First-principles data

Crystal, Symmetry, experiment, Method, Static dielectric constant
LaSiBO₅ stillwellite, "P3₁, #144", -, r²SCAN, 10.9
CsNdS2, R-3m, -, r2SCAN and r2SCAN+rVV10, 12.4
orthorhombic AlNi₂YSr₂O₇, "Ima2, #46", -, r2SCAN+U and HSE06, 13.9
orthorhombic Y₂SrO₄, "Pnma, #62", "static permittivity = 15.4 (polycrystal, microwave measurement at 11 GHz)", r²SCAN, 18.7
rhombohedral TeSe₂, "R-3m, #166", -, r2SCAN and r2SCAN+rVV10, 98.6
α-CrSr₂O₄, "I4/mmm, #139", -, r2SCAN+U and HSE06, 28.1
β-Rb₂CO₃, "Pnma, #62", "Rb2CO3 (P21/c): static permittivity = 4.87 (298 K, at 5 kHz)", r²SCAN, 6.4
monoclinic MgCu₂SiSe₂S₂, "C2, #5", -, r²SCAN, 8.8